DFT results

Within PBE, GaY₃N₄ (P4̄3m) is found to have a Voigt–Reuss–Hill shear modulus of 33.04 GPa, a VRH-averaged elastic modulus E of 90.54 GPa, a C11 of 141.1 GPa, a C12 of 104.2 GPa and a C44 of 48.76 GPa.
CsSnF₃ (Pm3̄m) was studied in PBE+SOC, where its Voigt–Reuss–Hill shear modulus equals 16.56 GPa, its VRH-averaged elastic modulus E equals 43.80 GPa, its C11 equals 75.17 GPa, its C12 equals 23.96 GPa and its C44 equals 12.29 GPa.
Within PET-MAD-S 1.6 (machine-learned potential), TaHfSi₂ (P2₁/m) is found to have a Voigt–Reuss–Hill shear modulus of 107.5 GPa and a VRH-averaged elastic modulus E of 267.0 GPa.
c-BP was studied in PBE, where its Voigt–Reuss–Hill shear modulus equals 162.6 GPa, its VRH-averaged elastic modulus E equals 365.4 GPa, its C11 equals 339.9 GPa, its C12 equals 73.03 GPa and its C44 equals 185.5 GPa. In experiments on it, the shear modulus is 136 GPa, the Young's modulus is 324 GPa, the C11 is 315 GPa (cubic, single crystal, 298 K), the C12 is 83 GPa (single crystal, picosecond interferometry at room temperature) and the C44 is 160 GPa (293 K).